Ga3AlP2As2 (space group Pmm2) by PET-OMat-S (machine-learned potential) → volume per atom 22.2 Å^3/atom
TiO2-II (space group Pbcn), -1.5% biaxial strain in the (010) plane by Buckingham (force field) → volume per atom 9.8 Å^3/atom [experimental value: unstrained TiO2 (P42/mnm): volume 10.41 Å³/atom (diffraction)]
ZrTi3O8 (zirconium titanium oxide) (space group C2/m), under biaxial strain of -1% in the (001) plane by GFN1-xTB (tight binding) → volume per atom 9.7 Å^3/atom
LaCo2B2 (lanthanum cobalt boride) (space group I4/mmm) by PET-OMat-S (machine-learned potential) → volume per atom 13.2 Å^3/atom